Calculated properties

gahnite (ZnAl$_{2}$O$_{4}$); PBE; lattice parameter along the a axis: 8.177 Å; theoretical density: 4.454 g/cc; mean nearest-neighbour (NN) spacing: 1.939 Å; vs experiment: a = 8.1 Å (H1_1 (spinel type), diffraction), density 4602 kg/m³, or 4.602 g/cm³ (gahnite, 293 K)
monoclinic In$_{5}$S$_{5}$Cl (space group P2$_{1}$/m), (001) biaxial strain, ε = +2.25%; PBE; lattice parameter along the a axis: 9.280 Å; b-axis lattice constant: 4.074 Å; lattice parameter c: 14.96 Å; theoretical density: 4.530 g/cc; mean nearest-neighbour (NN) spacing: 2.656 Å; minimum first-shell coordination distance d$_{min}$ of S: 2.535 Å; vs experiment: In5S5Cl (P21/m): a = 8.927, b = 3.906, c = 14.951 Å (X-ray diffraction, on the paper's own axes)